Crystal; Space group; Case; Method; Remark; Result; measured
defect chalcopyrite zinc gallium sulfide; I-4, #82; -; r2SCAN+rVV10; doubtful: it includes the strain energy of another functional's geometry; formation energy -0.94 eV per atom; -
Rh3Si2; P-3m1, #164; +1.5% isotropic strain within the (10-10) plane; MACE-MPA-0 (machine-learned potential); -; "energy relative to the unstrained cell 5.679 meV/atom; mean in-plane stress, positive in tension 4.186 GPa"; -
Ge3SiO8; P2/m, #10; -; DFT-PBEsol; -; volume 9.0 Å³ per atom; -
AlBNAs; R3m; -; HSE06@PBE; -; computed band gap 0.96 eV; -
WZ aluminium arsenide; -; in the GaAs lattice; PET-OMAD-S (machine-learned potential); without LO-TO splitting; highest zone-center phonon frequency 357 cm⁻¹; unstrained AlAs (zinc blende, F-43m): highest zone-centre phonon = 363 cm⁻¹ (Raman)
AlInN2; P3m1, #156; -; DFT-PBEsol; -; computed band gap 0.81 eV; Al0.5In0.5N (alloy, wurtzite, P63mc): optical gap = 2.56 eV (film, sputtered on sapphire, degenerate n-type 10^20-10^21 cm-3, Burstein-Moss shifted)
Al2AsP; P-4m2; -1.5% uniaxial strain along [001]; DFT (LDA); -; "energy relative to the unstrained cell 1.179 meV/atom; uniaxial stress, positive in tension -1.152 GPa"; -
bismuth disulfide; C2/m, #12; -0.8% strain applied along the [100] axis; DFT-PBEsol; -; volume 23.1 Å³ per atom; -